{"formula": "wurtzite AlAs", "case": "(11-20) face, film 6.1 angstroms in thickness", "xc": "HSE06 hybrid DFT", "ionization energy [eV]": 5.91, "measured": "AlAs (F-43m): ionisation energy 6 eV"}
{"formula": "ordered Ga0.8Al0.2As", "sg": "I-4", "xc": "DFT (PBEsol)", "hole mass (harmonic mean over directions) [m_e]": 0.102, "shear modulus (Hill average) [GPa]": 41.17, "Young's modulus (Hill average) [GPa]": 103.5}
{"formula": "SnSi5", "sg": "I-4m2", "xc": "DFT (PBE)", "remark": "doubtful: it includes the strain energy of another functional's geometry", "energy of formation [eV/atom]": 0.11}
{"formula": "ordered Mg1.5Zn0.5In", "sg": "P-62m", "case": "(010) face, film 9.9 angstroms in thickness", "xc": "DFT (PBE)", "computed band gap [eV]": 0.00}
{"formula": "KMgSb", "sg": "P4/nmm", "case": "(100) surface, 9.7 Å film", "xc": "HSE06@PBE", "ionization energy [eV]": 3.89}
{"formula": "LiPd2Sn", "sg": "Fm-3m", "xc": "DFT (PBE)", "density of states within about 0.2 eV of the Fermi level [states/eV per atom]": 0.410, "mean Fermi velocity [10⁵ m/s]": 8.523}
{"formula": "GaBAs2", "sg": "R3m", "case": "neutral Ga on the As site (next to 1 B), calculated in a cell of 28 atoms", "xc": "DFT (PBE)", "net spin moment of the cell [μB]": 0.092, "largest spin moment on one atom [μB]": 0.009}
{"formula": "Hf2InC MAX phase", "sg": "P6_3/mmc", "case": "B on the C site, 25% B-doped", "xc": "DFT (PBE)", "density of states within about 0.4 eV of the Fermi level [states/eV per atom]": 0.351}
{"formula": "marcasite FeTe2", "sg": "Pnnm", "case": "(010) face, film 15.6 angstroms in thickness", "xc": "RPBE", "remark": "doubtful", "computed band gap [eV]": 0.00, "measured": "bulk FeTe2 (marcasite, Pnnm): band gap 0.92 eV (polycrystal, thermal gap, from data above 600 K)"}
{"formula": "In4AlGaAs6", "sg": "Cm", "case": "(010) face, film 12.6 angstroms in thickness", "xc": "r2SCAN meta-GGA", "mean distance to the nearest neighbour [Å]": 2.523, "distance between the film's outermost nuclei [Å]": 10.85, "shortest distance between two atoms [Å]": 2.459}
{"formula": "RuCuAl4", "sg": "R-3m", "case": "(11-20) face, film 6.1 angstroms in thickness", "xc": "DFT (PBE)", "density of states within about 0.2 eV of the Fermi level [states/eV per atom]": 0.628}
{"formula": "romarchite (SnO)", "case": "isolated sheet, 1-layer slab", "xc": "PBE+D3(BJ)", "ionization energy [eV]": 5.41, "measured": "SnO (P4/nmm): ionisation energy 4.65 eV (film, p-type, measured in air, photoelectron spectroscopy in air)"}
{"formula": "ordered PbS0.5Se0.5", "sg": "R-3m", "case": "neutral interstitial H atom, 28-atom supercell under +1.5% (0001) biaxial strain ({111} of the parent cubic lattice), pure-element chemical potentials", "xc": "PET-OMat-S (machine-learned potential)", "defect formation energy [eV]": 0.86}
{"formula": "Cd2MgZn3O6", "sg": "P1", "xc": "HSE06@PBE", "computed band gap [eV]": 2.09}
{"formula": "W2Mo2Se7Te", "sg": "P3m1", "case": "neutral Mo vacancy (next to 6 Se), 36-atom cell", "xc": "HSEsol", "computed gap between filled and empty levels [eV]": 0.000, "net spin moment of the cell [μB]": 0.002, "largest spin moment on one atom [μB]": 0.001}
{"formula": "ordered Pt2Si0.5Ge0.5", "sg": "Cmmm", "xc": "DFT (PBE)", "bulk modulus [GPa]": 192}
{"formula": "CSi2", "sg": "Imm2", "xc": "DFT (PBE)", "density of states within about 0.2 eV of the Fermi level [states/eV per atom]": 0.140}
{"formula": "fluorite-type ScH2", "sg": "Fm-3m", "xc": "r2SCAN meta-GGA", "volume [Å³/atom]": 9.1, "measured": "volume 9.12 Å³/atom (diffraction)"}
{"formula": "Ta2W", "sg": "P4/mmm", "case": "(110) face, film 4.6 angstroms in thickness", "xc": "MACE-MPA-0 (machine-learned potential)", "surface energy [J/m2]": 2.61}
{"formula": "GaAl2F9", "sg": "Cmmm", "xc": "r2SCAN meta-GGA", "remark": "doubtful", "lattice constant c [Å]": 3.661}
{"formula": "Al3InGa2P2Sb4", "sg": "C2", "xc": "DFT-LDA", "mean electron mass [m_e]": 0.07}
{"formula": "ZrTi2C3", "sg": "P-3m1", "xc": "r2SCAN meta-GGA", "lattice constant a [Å]": 3.162, "lattice constant c [Å]": 7.708}
{"formula": "Ni3Sb", "sg": "Pmmn", "case": "(100) face, film 4.3 angstroms in thickness", "xc": "MACE-MPA-0 (machine-learned potential)", "surface energy [J/m2]": 1.13}
{"formula": "ordered Zr0.5Ti0.5O2", "sg": "I-4m2", "xc": "DFT (PBE)", "lattice constant a [Å]": 3.919, "lattice constant c [Å]": 10.26, "density [g/cm³]": 4.278, "mean distance to the nearest neighbour [Å]": 1.999, "shortest distance between two atoms [Å]": 1.987, "measured": "Zr0.5Ti0.5O2 (orthorhombic, Pbcn): density 5.15 g/cm³ (theoretical density from unit cell)"}